Si₅Ge₄Sn (space group Imm2), Ga dopant on a Si site (site 3 of 5), 10% Ga doping; GGA-PBE; lattice constant a 4.013 Å; lattice constant b 4.022 Å; lattice constant c 28.88 Å; mean distance from the doped site to its 4 nearest neighbours 2.441 Å; change in volume per atom 0.921 %
In₂Ga₂S₃Se (space group Pm); GGA-PBE; lattice constant a 4.991 Å; lattice constant b 3.879 Å; lattice constant c 10.27 Å
TiMoPd₂Si₄ (space group P4/mmm), Au dopant on a Pd site (next to 2 Pd, 8 Si and 4 Ti), 1 out of 8; GGA-PBEsol; lattice constant a 4.125 Å; lattice constant c 6.546 Å; mean distance from the doped site to its 14 nearest neighbours 2.862 Å; change in volume per atom 0.889 %
NbMoS₄ (space group P6̄m2); PBE+D3(BJ); lattice constant a 3.225 Å; lattice constant c 11.96 Å
WMoC₂ (space group P3̄m1), O dopant on a C site, 1 out of 18; LDA; lattice constant a 2.877 Å; lattice constant c 5.692 Å; mean distance from the doped site to its 6 nearest neighbours 2.232 Å; change in volume per atom -0.171 %
Al₄Te₂SeS (space group Pm), Sn dopant on an Al site (site 1 of 4), 25% Sn-doped, at a (100) biaxial strain of +0.5% (ordered structure's axes); GGA-PBE; lattice constant a 6.769 Å; lattice constant b 3.997 Å; lattice constant c 9.581 Å; mean distance from the doped site to its 4 nearest neighbours 2.781 Å; change in volume per atom 10.10 %
rutile TiO2 (space group P42/mnm), Ta substituting for Ti, under -1% of biaxial strain in the (001) plane, 25% Ta; GGA-PBEsol; lattice constant a 4.548 Å; lattice constant c 3.022 Å; mean distance from the doped site to its 6 nearest neighbours 1.974 Å; change in volume per atom 2.183 %
CdAl2S4 (space group I41/amd), Bi substituting for Cd, 1 in 4; LDA; lattice constant a 7.237 Å; lattice constant c 10.31 Å; mean distance from the doped site to its 4 nearest neighbours 2.616 Å; change in volume per atom 3.069 %
TiSiC2 (space group Cm), Sb substituting for Si (site 4 of 5), 20% Sb; r²SCAN; lattice constant a 26.64 Å; lattice constant b 3.247 Å; lattice constant c 5.657 Å; mean distance from the doped site to its 4 nearest neighbours 2.103 Å; change in volume per atom 4.267 %
α-CuInSe₂, Pb dopant on a Cu site, 25% Pb doping; GGA-PBE; lattice constant a 6.063 Å; lattice constant c 12.24 Å; mean distance from the doped site to its 4 nearest neighbours 2.944 Å; change in volume per atom 10.39 %
Mg₂AlInP₂O₁₀ (space group P2₁); GGA-PBEsol; lattice constant a 5.602 Å; lattice constant b 10.65 Å; lattice constant c 7.202 Å
MgZn₃O₄ (space group P3m1); GGA-PBEsol; lattice constant a 3.250 Å; lattice constant c 20.75 Å
GaVC2 (space group P63mc), Hg substituting for Ga, 25% Hg; GGA-PBEsol (remark: doubtful); lattice constant a 3.340 Å; lattice constant c 10.24 Å; mean distance from the doped site to its 4 nearest neighbours 2.262 Å; change in volume per atom 2.934 %
SnSb, (001)-cut slab, slab thickness of about 9 Å; GGA-PBEsol; lattice constant a 4.306 Å; mean distance to the nearest neighbour 2.972 Å; height between the outermost atoms 6.012 Å
PtNiCuZn (space group Pmm2); GGA-PBE; lattice constant a 2.695 Å; lattice constant b 3.670 Å; lattice constant c 5.308 Å; density 12.10 g/cm³; mean distance to the nearest neighbour 2.597 Å; shortest distance between two atoms 2.579 Å
NbSe2 (space group P63/mmc); PBE+D3(BJ); lattice constant a 3.420 Å; lattice constant c 12.13 Å; density 6.778 g/cm³; mean distance to the nearest neighbour 2.590 Å; mean spacing of the layers 6.067 Å; vs observed: a = 3.445 Å (powder X-ray diffraction), density 6.3 g/cm³ (hexagonal, 298 K)